Simulation summary

CH$_{2}$BN (Pmm2, orthorhombic)
functional: r²SCAN+rVV10
mean atomic volume: 7.6 Å³/atom

Sr4BeSi3B2O14 (P-421m), no spin
functional: DFT-r2SCAN
mean atomic volume: 11.8 Å³/atom

PtCoFe (Imma, orthorhombic)
functional: DFT-r2SCAN
mean atomic volume: 12.7 Å³/atom

ScGa3HO5 (C2/m)
functional: DFT-HSE06
mean atomic volume: 13.7 Å³/atom

2H-niobium(IV) telluride
functional: r²SCAN+rVV10
mean atomic volume: 27.4 Å³/atom
experiment: NbTe2 (C2/m): volume 26.20 Å³/atom (diffraction)

PbAl2O5 (Cmcm)
functional: DFT-HSE06
mean atomic volume: 11.5 Å³/atom

delta-Sb$_{2}$Te
functional: DFT-r2SCAN
mean atomic volume: 33.0 Å³/atom

Ba$_{8}$Bi$_{3}$C$_{6}$H$_{6}$Te$_{3}$I$_{4}$F$_{15}$ (P3, trigonal)
functional: rev-vdW-DF2
mean atomic volume: 21.0 Å³/atom

ZnLa$_{2}$GeC$_{6}$ (P$\bar{6}$m2, hexagonal)
functional: DFT-PBEsol
mean atomic volume: 14.5 Å³/atom

Co$_{6}$Ni$_{7}$BaO$_{18}$ (P$\bar{1}$, triclinic)
functional: r²SCAN+U
mean atomic volume: 9.8 Å³/atom

GaInO$_{3}$ II
functional: DFT-r2SCAN
mean atomic volume: 11.5 Å³/atom
experiment: volume 11.42 Å³/atom (diffraction)

SnSb2 (P6/mmm)
functional: r²SCAN+rVV10
mean atomic volume: 27.9 Å³/atom

ThPo$_{7}$O$_{16}$ (Fm$\bar{3}$m, cubic)
functional: DFT-r2SCAN
mean atomic volume: 13.6 Å³/atom

Ac4Sn3 (I-43d), no spin
functional: DFT-r2SCAN
mean atomic volume: 38.3 Å³/atom

BeLi$_{2}$Si$_{5}$ (P2$_{1}$2$_{1}$2$_{1}$, orthorhombic)
functional: DFT-r2SCAN
mean atomic volume: 16.5 Å³/atom

NiPd3O4 (Pmna)
functional: r²SCAN+U
mean atomic volume: 12.1 Å³/atom

ScSbSe2S (I4/m)
functional: r²SCAN+rVV10
mean atomic volume: 29.0 Å³/atom

Tc3Ge (P63/mmc), no spin
functional: DFT-r2SCAN
mean atomic volume: 14.2 Å³/atom

Mn2NiAl2B2 (P2/m)
functional: DFT-r2SCAN
mean atomic volume: 10.2 Å³/atom

NbAlBa$_{4}$O$_{8}$ (Cmmm, orthorhombic)
functional: DFT-r2SCAN
mean atomic volume: 15.3 Å³/atom

V$_{2}$TaO$_{4}$F$_{2}$ (P4$_{2}$/mnm, tetragonal)
functional: DFT-r2SCAN
mean atomic volume: 11.4 Å³/atom

PbInHg$_{2}$ (P4/mmm, tetragonal)
functional: DFT-r2SCAN
mean atomic volume: 26.7 Å³/atom

YTiRuO6 (C2/m)
functional: DFT-HSE06
mean atomic volume: 12.1 Å³/atom

SiBCP (P3m1, trigonal)
functional: DFT-r2SCAN
mean atomic volume: 11.2 Å³/atom